hexagonal K4Na2PAs (P-6m2)
functional: r2SCANh
volume per atom: 31.1 Å³ per atom

orthorhombic TiTaGe2 (Pmmm)
functional: r2SCAN+SOC
volume per atom: 16.3 Å³ per atom

TiSn3S6Te2 (P3m1)
functional: r2SCAN+D3(BJ)+SOC
volume per atom: 24.2 Å³ per atom

ScGe2NbO8 (I-4)
functional: DFT-r2SCAN
volume per atom: 10.0 Å³ per atom

monoclinic Sn3Ge4C3 (Cm)
functional: MACE-MPA-0 (machine-learned potential)
volume per atom: 18.2 Å³ per atom

SrPd2Al3 (P6/mmm)
functional: SevenNet-l3i5 (machine-learned potential)
volume per atom: 19.4 Å³ per atom

MgCdS2 (I-42d)
functional: DFT-PBEsol
volume per atom: 23.6 Å³ per atom

rhombohedral Pt2Au3 (R-3m), (0001) biaxial strain, ε = +2%
functional: DFT-HSE06
volume per atom: 16.8 Å³ per atom

BaMgO2 (P4/nmm), at 16 GPa
functional: DFT-r2SCAN
volume per atom: 13.3 Å³ per atom

Li2InBr3 (P-4m2), at 4 GPa
functional: BEEF-vdW
volume per atom: 24.6 Å³ per atom

K2H2TeS (Cm)
functional: DFT-HSE06
volume per atom: 26.0 Å³ per atom

orthorhombic FeAs2 (Pnnm)
functional: DFT-PBEsol
volume per atom: 14.7 Å³ per atom
measured: volume = 15.19 Å³/atom (diffraction)

monoclinic Ru2Co3 (C2/m)
functional: DFT-PBEsol
volume per atom: 11.8 Å³ per atom

CdSnAs2 (P-4m2)
functional: PET-OMAD-S (machine-learned potential)
volume per atom: 28.0 Å³ per atom

monoclinic Y5InN6 (P2/m), (010) biaxial strain, ε = +0.8%
functional: r2SCAN+D3(BJ)
volume per atom: 14.4 Å³ per atom

orthorhombic Ta4Au (Fmmm)
functional: EAM (force field)
remark: doubtful: it relaxed to a cell whose proportions differ from the given one's by over 8%
volume per atom: 18.2 Å³ per atom

LuNbS4 (P2/c)
functional: r2SCAN+SOC
volume per atom: 21.1 Å³ per atom

orthorhombic Al3BP4 (Pmm2)
functional: DFT (LDA)
volume per atom: 17.7 Å³ per atom

CaScLi2Ga2 (P-3m1)
functional: DFT-HSE06
volume per atom: 20.9 Å³ per atom

cubic ScHfRuFe (F-43m)
functional: DFT-r2SCAN
volume per atom: 15.8 Å³ per atom

rhombohedral Ca2Rh3Cd (R-3m)
functional: PET-OMat-S (machine-learned potential)
volume per atom: 19.5 Å³ per atom

tetragonal ZrCuGa2 (P4/mmm), under 1.5 GPa
functional: DFT-PBEsol
volume per atom: 15.5 Å³ per atom

orthorhombic Mg3Sc6HfTi2 (Cmmm)
functional: DFT-HSE06
volume per atom: 22.7 Å³ per atom

Zn2Al3InO8 (R-3m)
functional: r2SCAN+D3(BJ)-ATM
volume per atom: 10.2 Å³ per atom

trigonal TiPtS2Se2 (P-3m1), under 1.5 GPa
functional: rVV10
volume per atom: 20.2 Å³ per atom

SbNbO4 (P21/c)
functional: SevenNet-l3i5+D3(BJ) (machine-learned potential)
volume per atom: 13.9 Å³ per atom
measured: SbNbO4 (Pna21): volume = 13.47 Å³/atom (diffraction)

cubic MgTiAuZn (F-43m)
functional: MS-PBEl
volume per atom: 16.6 Å³ per atom

tetragonal Nb4Ni4Si3Ge (I4mm)
functional: DFT-PBEsol
volume per atom: 13.5 Å³ per atom

tetragonal CuAl7 (P4/mmm)
functional: DFT-PBEsol
volume per atom: 15.4 Å³ per atom

Sn5Pb4Si3 (P3m1)
functional: DFT (LDA)
volume per atom: 32.1 Å³ per atom

tetragonal MgPdGa (I4mm)
functional: DFT-PBEsol
volume per atom: 15.7 Å³ per atom

monoclinic CrAgSe4 (P2/m)
functional: GAM
volume per atom: 25.2 Å³ per atom